Simulation summary

trigonal SnAl₂C₂ in P3̄m1 by DFT (r2SCAN) → mean atomic volume 13.8 Å3/atom
cubic BAs in F-43m by PBE+D3 → mean atomic volume 13.7 Å3/atom [experiment: volume = 13.63 Å³/atom (diffraction)]
SrMoS4 in I41/a by DFT (PBE) → hole effective mass (harmonic mean over directions) 1.335 m_e
hexagonal Be in P6₃/mmc, uniaxially strained by +2.4% along [0001] by DFT (PBEsol) → average transverse strain -0.017 %
trigonal Pt₂CuAl in P3m1 by EAM (force field) → elastic stiffness coefficient c44 36.84 GPa, ν_VRH 0.367, polycrystalline P-wave velocity 3.993 km s⁻¹, shear sound speed (polycrystalline) 1.829 km s⁻¹, Debye temperature from elastic wave velocities 252.9 K
fluorite-type LuH2 in Fm-3m, +1.5% biaxial strain in the (001) plane by DFT (r2SCAN) (remark: without LO-TO splitting) → ω_max(Γ) 1208 cm⁻¹ [experiment: unstrained LuH2 (Fm-3m): highest zone-centre phonon = 1200 cm⁻¹ (powder, Raman spectroscopy)]
NaCl-type SrS, (001) in-plane biaxial strain of +3.6% by DFT (PBEsol) (remark: doubtful) → average electron effective mass 0.43 m_e
magnesite (MgCO3) in R-3c by DFT (PBEsol) → lowest ω_opt(Γ) (< 0 if imaginary) 213.2 cm⁻¹, orientation-averaged phonon thermal conductivity at 300 K 16.01 W/m-K, lattice thermal conductivity κ⊥ (normal to c) at 300 K 16.03 W/m-K, lattice thermal conductivity κL along c at 300 K 15.99 W/m-K, orientation-averaged phonon thermal conductivity at 300 K for isotopically pure material 16.36 W/m-K [experiment: thermal conductivity = 5.83 W/(m K) (magnesite), thermal conductivity = 5.83 W/(m K) (magnesite, polycrystal, 298 K), thermal conductivity = 5.84 W/(m K) (magnesite, 293 K)]